First-principles data

Formula  Symmetry  Case  observed  Functional  V/N [Å^3/atom]
TiAgGa  No. 38  -  -  HSE03  16
RbKAuP  No. 11  -  -  BEEF-vdW  32
HfTi3C2N2  No. 139  -  -  HSE06  10
GaNbO4  No. 216  -  GaNbO4 (C2): volume 12.59 Å³/atom (diffraction)  MS2  26
Pb3InO  No. 221  -  -  SevenNet-0 (machine-learned potential)  27
TaNiGa  F-43m  -2% biaxial strain in the (001) plane  -  PBEsol  15
InGaNBi  P3m1  -  -  PBEsol  22
Bi2Se3  No. 164  -  Bi2Se3 (R-3m): volume 28.38 Å³/atom (diffraction)  rev-vdW-DF2  31
InAlS2  No. 15  -  -  PBEsol  23
CdZn7Se2Te6  No. 25  +0.8% biaxial strain in the (010) plane  -  MACE-MPA-0 (machine-learned potential)  29
Cu3Au-type Pt3Sn  -  -1% biaxial strain in the (001) plane  unstrained Pt3Sn (Pm-3m): volume 16.00 Å³/atom (diffraction)  MS0  16
Ca2Si3  Immm  -  -  MACE-MPA-0 (machine-learned potential)  21